Simulation summary

formula	space group	case	theory	remark	result	measured
Te5Tl2	Cmc21, #36	-	rev-vdW-DF2	-	theoretical E_g 0.0 eV	-
ordered W0.5Mo0.5	Cmm2, #35	+2% equibiaxial strain in (001)	WC	-	volume 16 Å3/atom	-
rock-salt TaC	Fm-3m	-3.6% biaxial strain in the (111) plane	HSE12	-	near-Fermi-level density of states (DOS, window half-width ≈ 0.2 eV) 0.230 states/eV per atom; average v_F 12.67 10⁵ m/s; strain energy 67.11 meV/atom; avg. in-plane stress (+ = tension) -28.54 GPa	-
B4Mn2Ta	Immm, #71	-	DFT (PBEsol)	-	ΔE_f -0.6 eV per atom	-
H8SiSr2	C2/m, #12	-	r2SCAN meta-GGA	-	mean distance between the silicon site and the 6 closest atoms 1.602 angstrom	-
wolframite-type NiMoO4	P2/c	spins parallel	N12-SX	-	net spin moment 0.3 μ_B/atom	-
Mn6ZnSnN2	P4/mmm	+3% uniaxial strain along [100]	r2SCAN meta-GGA	-	c 8.021 angstrom; calculated density 6.770 g/cm³; mean nearest-neighbour distance 2.175 angstrom; minimum first-shell distance around N 1.977 angstrom; distance from N to its farthest first-shell neighbor 2.074 angstrom; mean lateral strain ε_lat -0.671 %	-
SnSe2	R-3m	-	r2SCAN+D3(BJ)	-	volume 27 Å3/atom	SnSe2 (P-3m1): volume = 25.74 Å³/atom (diffraction)
Ni2Sc7Te2	Imm2, #44	-	DFT (PBEsol)	-	near-Fermi-level density of states (DOS, window half-width ≈ 0.4 eV) 0.942 states/eV per atom	-
Ag2AlCu2	Imm2, #44	-	r2SCAN meta-GGA	-	distance from Al to its farthest first-shell neighbor 2.990 angstrom	-
Pt3Si	C2/m	-	HSEsol	-	near-Fermi-level density of states (DOS, window half-width ≈ 0.2 eV) 0.140 states/eV per atom	-
NbS8WZr2	P3m1, #156	-	HSE06+D3(BJ)	-	theoretical E_g 0.0 eV	-
tetragonal Ge2Mo	-	under uniaxial strain of +1.5% in the [100] direction	PET-OMat-S (machine-learned potential)	-	strain energy 2.586 meV/atom; applied uniaxial stress (σ > 0 for tension) 3.517 GPa	-
BiGa2O6Sc	P-3, #147	-	DFT (PBEsol)	-	ΔE_f -2.2 eV per atom	-
ScHf2VC4	P2/m	-3% biaxial strain in the (010) plane	SevenNet-0 (machine-learned potential)	-	volume 11 Å3/atom	-
Pd20AgAu3	I4/mmm	+1.6% uniaxial strain along [110]	PET-OMat-S (machine-learned potential)	-	strain energy 0.658 meV/atom; applied uniaxial stress (σ > 0 for tension) 0.842 GPa	-
CoGaO3	P63/mmc, #194	-	r2SCAN meta-GGA	-	lowest photon energy hν with α ≥ 10 μm⁻¹ 2.041 eV; reflectance at 589 nm 29.37 %; RI at 589 nm 3.216; absorption index k at 589 nm 0.664; RI at 193 nm 1.334; absorption index k at 193 nm 1.151	-
As2PdY	P4/nmm, #129	-	HSE06 hybrid DFT	-	ΔE_f -1.0 eV per atom	-
Fe7Mn4RhSi4	P-43m, #215	-	MS-PBEl	doubtful: it includes the strain energy of another functional's geometry	ΔE_f -0.4 eV per atom	-
GeLa2O7Ti	Cmc21, #36	strained +1.5% in shear between [001] and [100]	DFT (PBEsol)	-	strain energy 1.059 meV/atom; shearing stress 1.853 GPa	-
CCuS2Ta2	P3m1, #156	-	DFT (PBEsol)	-	compression modulus 179 GPa	-
ordered Mn3Si1.5Ge0.5	R3m, #160	at 3 GPa	DFT (PBEsol)	-	volume 12 Å3/atom	-
SSe7Sn3Ta	P3m1, #156	+0.5% equibiaxial strain in (0001)	HSE06+D3(BJ)	-	theoretical E_g 0.0 eV	-
CrNi5P	P4/mmm, #123	-	MACE-MPA-0 (machine-learned potential)	-	min. optical phonon freq. at Γ (imag. as negative) 137.1 1/cm	-
AlCuSTe	Ama2, #40	-	r2SCAN meta-GGA	-	ΔE_f -0.6 eV per atom	-
CsNa2RbSSe	Pmm2, #25	-	PET-MAD-S 1.6 (machine-learned potential)	-	ΔE relative to the Imm2 configuration 3.354 meV/atom	-
Fe	Fm-3m, #225	-	DFT (PBEsol)	-	near-Fermi-level density of states (DOS, window half-width ≈ 0.2 eV) 1.633 states/eV per atom; average v_F 3.770 10⁵ m/s; spin polarisation in the vicinity of the Fermi level -8.82 %; modulus of rigidity (Hill average) 188.6 GPa; modulus of elasticity (Hill average) 467.1 GPa; C11 451.8 GPa	Fe (bcc, Im-3m): Young's modulus = 197 GPa; Fe (α, Im-3m): shear modulus = 80 GPa (298 K)
C14H8ClNO2	P212121, #19	-	DFT-LDA	-	volume 10 Å3/atom	volume = 10.99 Å³/atom (294 K, diffraction)
C6H2B2F2Se4	P-1	-	r2SCAN+D3(BJ)-ATM	doubtful	electron effective mass 1.17 m0	-
L21 Co2GaMn	-	-	DFT-LDA	-	net spin moment 1.0 μ_B/atom	saturation moment per atom = 1.02 μB
Mn2P2Ta	I4/mmm, #139	-	optB88-vdW	doubtful: it includes the strain energy of another functional's geometry	ΔE_f -0.4 eV per atom	-
ordered Ge0.5Si4.5C	P3m1, #156	-	r2SCAN+rVV10	-	ΔE_f 0.6 eV per atom	-